Within PBEsol, Al2PAs (P3m1) (-4.5% biaxial strain in the (11-20) plane, other dimensions held) is found to have a mean NN distance of 2.323 Å, a shortest P nearest-neighbour distance of 2.301 Å and a longest center-to-vertex distance in the P coordination polyhedron of 2.331 Å.

HfZrO4 (Pmmn) (-1.5% biaxial strain in the (001) plane) was studied in PBEsol (remark: doubtful), where its mh* (harmonic average over directions) equals 1.162 m0.

Within rigid-ion Morse (force field), Zr3GeO8 (I-42m) (+1.6% biaxial strain in the (001) plane) is found to have a V/N of 11.4 Å3/atom. Measurements on unstrained Zr3GeO8 (I-42m) find a volume of 10.91 Å³/atom (diffraction).

Within PBE, Fe2Co3Ni3 (Pmmm) is found to have a mean density of states in a window of roughly ±0.2 eV centred on EF of 0.824 states/eV per atom, a spin polarisation near the Fermi level of -60.63 % and a largest single-site spin moment (m_max) of 2.737 μB.

Within PBE+U, Mn5In3O14 (P31m) is found to have an a-axis length of 9.386 Å and a lattice parameter c of 4.042 Å.

Within PBEsol, LiPdGaF6 (P-31c) (+2% biaxial strain in the (0001) plane) is found to have a V/N of 11.5 Å3/atom.

Within r2SCAN, rock-salt MgSe (Fm-3m) is found to have a V/N of 20.4 Å3/atom.

Ba2FeNiO6 (P4/mmm) was studied in PBE, where its density equals 6.408 g cm⁻³, its mean NN distance equals 2.119 Å, its a-axis length equals 3.960 Å, its lattice parameter c equals 8.019 Å and its mean bond length between the Fe site and its 6 nearest neighbours equals 1.951 Å.

W2Mo2S3Se5 (P3m1) (-1% biaxial strain in the (0001) plane) was studied in GLLB-SC, where its calculated electronic band gap equals 0.99 eV.

GaAlPAs (P3m1) (+1% biaxial strain in the (0001) plane) was studied in GLLB-SC, where its mh* (harmonic average over directions) equals 0.247 m0.

Within r2SCAN, AlGaO3 (Cm) is found to have a lowest zone-center optical phonon frequency (negative if imaginary) of 128.9 cm⁻¹.

WMoZn12 (R-3m) (-4.5% biaxial strain in the (0001) plane) was studied in PBEsol, where its net spin moment equals 0.00 μB/atom.

CaCNSb (R3m) (at 1 GPa) was studied in PBEsol, where its a-axis length equals 4.156 Å, its lattice parameter c equals 17.46 Å, its density equals 3.582 g cm⁻³, its mean NN distance equals 1.728 Å, its shortest Ca nearest-neighbour distance equals 2.495 Å and its longest center-to-vertex distance in the Ca coordination polyhedron equals 2.495 Å.

Within PBEsol, CaYb (Pmmn) (remark: doubtful) is found to have a mean density of states in a window of roughly ±0.2 eV centred on EF of 1.056 states/eV per atom.

Ag2ZnPbS4 (I-42m) (-1.2% biaxial strain in the (100) plane) was studied in PBE (remark: doubtful), where its mean density of states in a window of roughly ±0.2 eV centred on EF equals 0.256 states/eV per atom.

Th2Al (I4/mcm) was studied in SevenNet-0 (machine-learned potential) (remark: without LO-TO splitting), where its ω_max(Γ) equals 314 cm⁻¹.

Hg5Se4Te (I-4m2) (-2% uniaxial strain along [001]) was studied in PET-OMat-S (machine-learned potential), where its V/N equals 31.9 Å3/atom.

Within GFN1-xTB (tight binding), GaAl3As4 (Cc) is found to have a V/N of 22.2 Å3/atom.

RhCo (P-6m2) (+1.5% biaxial strain in the (11-20) plane) was studied in PBEsol, where its calculated electronic band gap equals 0.00 eV.

Within PBE+U, Co2BiNO6 (Cmcm) is found to have a ΔHf of -1.00 eV/atom.

LuLaTe6 (Amm2) was studied in PBE+D3(BJ), where its longest center-to-vertex distance in the Lu coordination polyhedron equals 3.258 Å.

Within r2SCAN, PtAu (P-6m2) (+1% uniaxial strain along [0001]) is found to have a mean strain normal to the load axis of -0.290 %.

Within PBEsol, YSc2InN4 (R-3m) is found to have a bulk elastic modulus of 191 GPa.

Ni2CuAl3 (Pm) was studied in PBEsol, where its V/N equals 12.6 Å3/atom.